First-principles data

According to DFT (PBE), YAuCu₄ intermetallic (No. 216) ((001)-plane biaxial strain: +1.5%) has a density of 9.699 g/cm³, a mean distance to the nearest neighbour of 2.645 Å, a shortest distance from Y to its first shell of neighbours of 2.945 Å, a longest distance from Y to its first shell of neighbours of 3.109 Å and a strain normal to the (001) plane of -1.670 %. At the DFT (PBEsol) level, K₃SbO₄ (No. 217) shows a density of 3.397 g/cm³, a mean distance to the nearest neighbour of 2.217 Å, a lattice constant a of 6.666 Å and a mean distance from the O site to its first shell of neighbours of 1.914 Å. At the DFT (LDA) level, ordered Ti₀.₅Hf₀.₅C (No. 186) shows a density of 7.777 g/cm³, a mean distance to the nearest neighbour of 2.017 Å, a lattice constant a of 3.601 Å, a lattice constant c of 9.521 Å and a mean distance from the Hf site to its 4 nearest neighbours of 2.148 Å. According to PBE+D3(BJ), As2STe2 (R3m) has a density of 6.036 g/cm³, a mean distance to the nearest neighbour of 2.730 Å, a lattice constant a of 3.920 Å, a lattice constant c of 27.11 Å and a mean distance from the As site to its first shell of neighbours of 2.810 Å. At the DFT (PBEsol) level, Mn₂PtNi intermetallic (No. 123) (remark: not the ground state) shows a density of 11.55 g/cm³, a mean distance to the nearest neighbour of 2.601 Å, a lattice constant a of 3.893 Å, a lattice constant c of 3.448 Å and a mean distance from the Mn site to its 12 nearest neighbours of 2.651 Å. According to DFT (PBEsol), SrGaGeH (No. 156) has a density of 5.158 g/cm³, a lattice constant a of 4.200 Å and a lattice constant c of 4.868 Å. At the rev-vdW-DF2 level, ScAlBN₃ (No. 156) shows a density of 3.607 g/cm³, a mean distance to the nearest neighbour of 1.805 Å, a lattice constant a of 2.963 Å, a lattice constant c of 15.11 Å and a mean distance from the Sc site to its 3 nearest neighbours of 2.004 Å. According to DFT (PBEsol), PdInSn₂ intermetallic (No. 164) has a density of 8.101 g/cm³, a mean distance to the nearest neighbour of 2.745 Å, a lattice constant a of 4.475 Å, a lattice constant c of 5.422 Å and a mean distance from the Pd site to its 8 nearest neighbours of 2.762 Å. At the DFT (PBEsol) level, PtNiAuZn intermetallic (No. 216) shows a density of 15.49 g/cm³, a mean distance to the nearest neighbour of 2.619 Å, a lattice constant a of 6.049 Å and a mean distance from the Pt site to its 8 nearest neighbours of 2.619 Å. According to DFT (PBE), LuAgOS (I-4m2) has a density of 7.765 g/cm³, a mean distance to the nearest neighbour of 2.455 Å, a lattice constant a of 5.144 Å, a lattice constant c of 10.70 Å and a mean distance from the Lu site to its first shell of neighbours of 2.515 Å. At the DFT (PBE) level, Pb₂HfRuO₆ (lead hafnium ruthenium oxide) (No. 123) shows a density of 9.708 g/cm³, a mean distance to the nearest neighbour of 2.182 Å, a lattice constant a of 4.071 Å, a lattice constant c of 8.153 Å and a mean distance from the Pb site to its 12 nearest neighbours of 2.880 Å. According to DFT (r2SCAN), Sr₂CuCl₄I₂ (No. 139) has a density of 3.537 g/cm³ and a mean distance to the nearest neighbour of 2.592 Å. According to DFT (PBEsol), ordered CdS₀.₅Se₀.₅ (No. 156) has a density of 5.264 g/cm³, a mean distance to the nearest neighbour of 2.555 Å, a lattice constant a of 4.216 Å, a lattice constant c of 6.884 Å and a mean distance from the Cd site to its 4 nearest neighbours of 2.583 Å. According to r²SCAN+rVV10, AlBN₂ (No. 187) has a density of 2.236 g/cm³, a mean distance to the nearest neighbour of 1.651 Å, a lattice constant a of 2.860 Å and a mean distance from the Al site to its 3 nearest neighbours of 1.651 Å. According to DFT (PBEsol), ordered In₀.₆₂₅Sc₀.₃₇₅N (No. 81) has a density of 5.678 g/cm³, a mean distance to the nearest neighbour of 2.113 Å, a lattice constant a of 4.929 Å and a lattice constant c of 9.883 Å. At the DFT (PBEsol) level, LiScTe₂ (lithium scandium telluride) (No. 160) shows a density of 3.911 g/cm³, a mean distance to the nearest neighbour of 2.706 Å, a lattice constant a of 4.595 Å, a lattice constant c of 21.39 Å and a mean distance from the Sc site to its 4 nearest neighbours of 2.790 Å. According to DFT (PBE), TaNb₂N₃ (tantalum niobium nitride) (No. 63) (ordered Cmcm structure with 33% unlike-atom pairs) has a density of 10.55 g/cm³, a mean distance to the nearest neighbour of 2.205 Å, a lattice constant a of 2.977 Å, a lattice constant b of 15.48 Å and a lattice constant c of 5.584 Å. According to DFT (PBE), GaSc₂N₃ (gallium scandium nitride) (No. 139) has a density of 5.044 g/cm³, a mean distance to the nearest neighbour of 2.175 Å, a lattice constant a of 3.160 Å, a lattice constant c of 13.29 Å and a mean distance from the Ga site to its 6 nearest neighbours of 2.217 Å. According to DFT (PBE), Ga₇P₂As₅ (No. 160) has a density of 4.793 g/cm³, a mean distance to the nearest neighbour of 2.441 Å, a lattice constant a of 4.015 Å, a lattice constant c of 68.85 Å and a mean distance from the Ga site to its 4 nearest neighbours of 2.459 Å. At the DFT (PBE) level, NaBiRu₂O₆ (sodium bismuth ruthenium oxide) (No. 35) shows a density of 7.056 g/cm³, a mean distance to the nearest neighbour of 2.041 Å, a lattice constant a of 8.002 Å, a lattice constant b of 8.260 Å, a lattice constant c of 3.775 Å and a shortest distance from Ru to another atom of 1.870 Å. At the DFT (PBEsol) level, Mg2CdZn2Se5 (R3m) shows a density of 4.552 g/cm³, a mean distance to the nearest neighbour of 2.499 Å, a lattice constant a of 4.131 Å, a lattice constant c of 50.84 Å and a mean distance from the Se site to its 4 nearest neighbours of 2.535 Å. According to DFT (LDA), Bi2WO6 (Aea2) has a density of 9.713 g/cm³, a mean distance to the nearest neighbour of 1.987 Å, a lattice constant a of 5.418 Å, a lattice constant b of 16.29 Å, a lattice constant c of 5.407 Å and a mean distance from the Bi site to its 5 nearest neighbours of 2.327 Å. As measured, Bi2WO6 (Aea2) has a = 5.461 Å (nanostructure, powder XRD, on the paper's own axes). As measured, Bi2WO6 (Pca21) has a density of 9.5 g/cm³. According to DFT (PBE), TiCrSe₂ (titanium chromium selenide) (No. 164) has a density of 5.884 g/cm³, a mean distance to the nearest neighbour of 2.630 Å, a lattice constant c of 6.229 Å and a mean distance from the Se site to its 6 nearest neighbours of 2.631 Å. At the DFT (PBEsol) level, Hf (No. 229) shows a density of 13.85 g/cm³, a mean distance to the nearest neighbour of 3.029 Å, a lattice constant a of 3.498 Å and a mean distance from the Hf site to its 8 nearest neighbours of 3.029 Å. Experiment gives it a density of 12.61 g/cm³ (bcc, 2273 K) and a = 3.615 Å (β, A2 (bcc), high-temperature phase).